trigonal SiC in P3m1
functional: SevenNet-0 (machine-learned potential)
V/N: 11.3 Å^3/atom
experiment: SiC (R3m): volume 10.33 Å³/atom (diffraction)

tetragonal V₄SrNa₂O₁₂ in P4/nbm, +1.5% strain applied along the [110] axis
functional: DFT (PBEsol)
mean transverse strain ε_trans: -0.444 %

tetragonal Pb₂SnPr₂ in P4/mbm
functional: DFT (PBEsol)
V/N: 29.8 Å^3/atom

tetragonal HfAl₂BaO₆ in P4/mmm
functional: revTPSS
remark: doubtful
directionally averaged hole effective mass (harmonic mean): 1.862 m_0

SrCaTi2O6 in P4mm, on the lattice of SrPbTi2O6
functional: DFT (PBEsol)
remark: without LO-TO splitting
highest optical phonon frequency at Γ: 803 cm-1

cubic CoW₂Si in F4̄3m
functional: RPBE
V/N: 14.2 Å^3/atom

tetragonal Hf₂N in P4₂/mnm
functional: DFT (PBE)
density of states N(E) averaged over approximately EF ± 0.2 eV: 0.409 states/eV per atom

wurtzite HgTe, Cmc2₁ starting structure
functional: r2SCAN+rVV10
V/N: 35.0 Å^3/atom
experiment: HgTe (F-43m): volume 33.85 Å³/atom (diffraction)

cubic Ni₂MnSi in Fm3̄m
functional: DFT (PBEsol)
V/N: 11.1 Å^3/atom

argutite (GeO₂), under biaxial strain of +1% in the (100) plane
functional: HSE06@PBE
calculated lowest direct bandgap: 2.773 eV
experiment: unstrained GeO2 (rutile, P42/mnm): optical gap 5.35 eV (direct-allowed transition)

NiAs-type TiAs in P63/mmc
functional: DFT (r2SCAN)
V/N: 17.6 Å^3/atom

tetragonal Al₂CoNi in P4/mmm, same cell size and shape as RuCoAl₂
functional: DFT (r2SCAN)
magnetic moment per atom: 0.20 μB per atom

Ga4AlAs3Sb2 in Cm, +1.6% biaxial strain in the (001) plane
functional: DFT (PBE)
cell length a: 14.13 Å
b lattice parameter: 4.267 Å
unit-cell edge length c: 10.27 Å
density: 4.825 g/cm3
mean NN distance: 2.541 Å
minimum distance from Al to its nearest neighbors: 2.519 Å

tetragonal CrCuLiF₆ in P4₂nm
functional: PBE+U
V/N: 11.3 Å^3/atom

As₂Se₃, 2D form, same cell size and shape as As₂S₃
functional: DFT (PBE)
EA: 3.79 eV

tetragonal GaSc₂N₃ in I4/mmm
functional: DFT (r2SCAN)
average electron effective mass: 0.30 m_0

monoclinic AlYIn₂N₄ in Pm
functional: DFT (PBEsol)
calculated lowest direct bandgap: 0.961 eV

CdMnS2 in Cm
functional: DFT (PBEsol)
formation energy per atom: -0.56 eV/atom

Sr2TiPbO6 in Fm-3m
functional: LAK
average electron effective mass: 0.37 m_0

trigonal Pt₂SnSe₆ in P3̄m1, +3% strain applied along the [0001] axis
functional: PBE+D3(BJ)
density of states N(E) averaged over approximately EF ± 0.2 eV: 0.148 states/eV per atom
ΔE vs. the undeformed cell: 1.562 meV/atom
uniaxial normal stress (compression negative): 0.769 GPa

orthorhombic ordered Hf₀.₅Zr₀.₂₅Ti₀.₂₅O₂ in C222
functional: rev-vdW-DF2
average electron effective mass: 0.87 m_0

monoclinic WTi₃Si₂V₂ in Pm
functional: MACE-MPA-0 (machine-learned potential)
remark: doubtful
bulk modulus B0: 148 GPa

HfTiMo2Si4 in Pm
functional: DFT-LDA
remark: doubtful
density of states N(E) averaged over approximately EF ± 0.2 eV: 0.348 states/eV per atom

W4AlN5 in I4/m, at 3 GPa
functional: DFT (PBE)
remark: doubtful
density of states N(E) averaged over approximately EF ± 0.2 eV: 0.205 states/eV per atom

orthorhombic Mg₂GeZnO₄ in Amm2
functional: DFT-LDA
directionally averaged hole effective mass (harmonic mean): 2.176 m_0

monoclinic ordered NbAs₀.₃₇₅P₀.₆₂₅ in Cm
functional: PET-OMat-S (machine-learned potential)
V/N: 16.8 Å^3/atom

rutile-type SiO₂, P = 6 GPa
functional: PW91
calculated lowest direct bandgap: 5.304 eV
experiment: SiO2 (P42/mnm) at ambient pressure: optical gap 8.75 eV (single crystal, 290 K, optical absorption threshold)

ordered MoS₀.₅Se₁.₅, 2D form, ε_biax = +2.25% in plane
functional: HSE06@PBE
calculated bandgap energy: 1.92 eV

cubic NbP in Fm3̄m
functional: DFT (PBE)
calculated bandgap energy: 0.00 eV
experiment: NbP (non-centrosymmetric tetragonal, I41md): band gap 0 eV (metallic, no gap)

monoclinic Re₂N₃F₃ in C2, -0.75% strain applied along the [001] axis
functional: DFT (PBEsol)
calculated bandgap energy: 0.00 eV

LaSb2 in Cmce
functional: DFT (PBEsol)
V/N: 29.5 Å^3/atom

CrNbVN3 in P-62m
functional: PET-OMat-S (machine-learned potential)
bulk modulus B0: 273 GPa